DFT results

## FeRhPd2 [Fm-3m]
DFT-PBEsol results
density ρ: 10.99 g/cm3
avg. NN distance rNN: 2.632 Å
unit-cell parameter a: 6.079 Å
average distance from the Rh site to its 8 nearest neighbors: 2.632 Å

## Li2GeMoO6 [R-3], at 6 GPa
optB88-vdW results
calculated bandgap: 2.5 eV

## TiTaC [Imma], +1.5% biaxial strain in the (001) plane
AM05 results
remark: doubtful: the average over energy may be far from the value at the Fermi level itself, and can even change the other way
DOS near EF (about ±0.4 eV): 0.606 states/eV per atom

## MgCuP [Pnma], +1% biaxial strain in the (100) plane
DFT-PBEsol results
remark: without LO-TO splitting
highest-frequency Γ mode without LO–TO splitting: 332 cm⁻¹

## ordered Sn0.5Ge0.5O2 [I41md]
DFT-PBEsol results
volume: 11 Å3/atom

## AuCu7O4 [C2/m]
PBE+D3(BJ) results
calculated smallest direct gap: 0.345 eV

## Al4SnO8 [C2/m]
SevenNet-0 (machine-learned potential) results
formation energy from the elements: -2.7 eV/atom

## Ga2AlN3 [P3m1]
GW (G0W0@PBE) results
calculated bandgap: 3.4 eV
experiment: Ga2AlN3 (alloy, P63mc): band gap = 4.09 eV (film, photoluminescence peak)

## C15 TiCo2
DFT-PBE results
maximum atom-resolved spin moment: 0.706 μB

## wurtzite-stannite Cu2ZnSiS4, -1.2% biaxial strain in the (001) plane
DFT-PBEsol results
unit-cell parameter a: 7.197 Å
unit cell dimension b: 6.296 Å
c: 6.137 Å
density ρ: 4.166 g/cm3
avg. NN distance rNN: 2.190 Å
minimum distance from S to its nearest neighbors: 2.137 Å
experiment: Cu2ZnSiS4 (Pmn21): a = 7.437, b = 6.4, c = 6.139 Å (single crystal, 296 K, single-crystal X-ray diffraction, on the paper's own axes); unstrained Cu2ZnSiS4 (orthorhombic, Pmn21): density = 3.94 g/cm³

## GaAlO3 [R-3], R-3 order with 38% unlike pairs
DFT-PBEsol results
volume: 9 Å3/atom

## hexagonal Y2O2S [P-3m1]
DFT-PBE results
remark: doubtful
volume: 17 Å3/atom

## zinc-blende GaAs [F-43m]
DFT-PBE results
volume: 24 Å3/atom
experiment: volume = 22.59 Å³/atom (diffraction)

## Ta2MoVC4 [R-3m]
DFT-PBEsol results
unit-cell parameter a: 3.085 Å
c: 29.86 Å
density ρ: 11.28 g/cm3
avg. NN distance rNN: 2.161 Å
minimum distance from C to its nearest neighbors: 2.124 Å
d_max from C to its first coordination shell: 2.201 Å

## Co2Pt3Si10 [I4/mmm], -2.4% biaxial strain in the (001) plane
DFT-PBEsol results
DOS near EF (about ±0.4 eV): 0.183 states/eV per atom
strain energy Es: 9.031 meV per atom
average in-plane stress (σxx + σyy)/2 (tensile > 0): -4.218 GPa

## Fe2MnNi [P2/m]
SevenNet-l3i5 (machine-learned potential) results
VRH shear modulus G: 75.87 GPa
isotropic Young's modulus in the Voigt–Reuss–Hill (VRH) scheme: 210.0 GPa
Poisson's ratio (Voigt–Reuss–Hill average): 0.384
aggregate compressional wave velocity VP: 6.952 km/s
aggregate shear-wave velocity VS: 3.018 km/s
θD from the mean sound velocity: 453.2 K